[DFT-r2SCAN] α-LiMgP: calculated widest gap near the Fermi level = 1.893 eV, calculated gap between filled and empty levels = 1.893 eV [experiment: band gap = 2.3 eV (cubic MgAgAs type (C1b, half-Heusler), powder, 300 K, UV-Vis diffuse reflectance)]
[DFT-PBE] TaW in No. 65, Ta_W^0, simulation box of 32 atoms: mean outward shift of the defect site's first shell of neighbours = 0.027 Å, largest shift of a host atom = 0.034 Å
[DFT-PBE] KNaTe in Pnma: lattice constant a = 8.643 Å, lattice constant b = 5.148 Å, lattice constant c = 9.386 Å, density = 3.017 g/cm³, mean distance to the nearest neighbour = 3.292 Å, shortest distance between two atoms = 3.157 Å [experiment: a = 8.521 Å (Guinier X-ray powder diffraction, on the paper's own axes)]
[DFT-PBE] beta′-MgAg: lattice constant a = 3.333 Å, density = 5.929 g/cm³, mean distance to the nearest neighbour = 2.886 Å, mean distance from Mg to its 8 nearest neighbours = 2.886 Å [experiment: a = 3.313 Å (295 K), density = 6.042 g/cm³ (single crystal, 298 K)]